| Crystal | Symmetry | Case | lab value | Functional | Result |
|---|---|---|---|---|---|
| rutile GeO2 | - | [110]–[001] shear strain: +3% | unstrained GeO2 (rutile, P42/mnm): band gap = 4.68 eV (10 K, optical absorption) | LDA (VWN) | computed direct gap Eg,dir 1.101 eV |
| TaSbO5 | Pmc21, No. 26 | - | - | PBEsol | conduction-band effective mass 0.48 m₀ |
| SrLaGaO4 | I4mm, No. 107 | -0.75% biaxial strain parallel to (110) | - | HSE06@PBE | computed band-gap energy 5.2 eV |
| YSn2TaO6 | P4/mmm, No. 123 | P = 12 GPa | - | PBE | average volume per atom 14 Å^3/atom |
| Ag6ZnSn | Pmm2, No. 25 | P = 2.5 GPa | - | PBEsol | average volume per atom 17 Å^3/atom |
| α-cristobalite SiO2 | P41212 | - | SiO2 (quartz, P3121): band gap = 9.0 eV (approximate) | PBE | computed band-gap energy 5.5 eV |
| ZrSiC2 | Cm, No. 8 | P = 3 GPa | - | optB86b-vdW | computed direct gap Eg,dir 0.301 eV |
| ErCoGa5 | P4/mmm | - | a = 4.181, c = 6.756 Å (HoCoGa5 type) | PBE | volumetric mass density 7.885 g/cm3; average nearest-neighbour interatomic distance 2.620 Å; unit cell dimension a 4.222 Å; lattice parameter c 6.792 Å; ⟨d⟩ from the Er site to its 12 NNs 2.979 Å |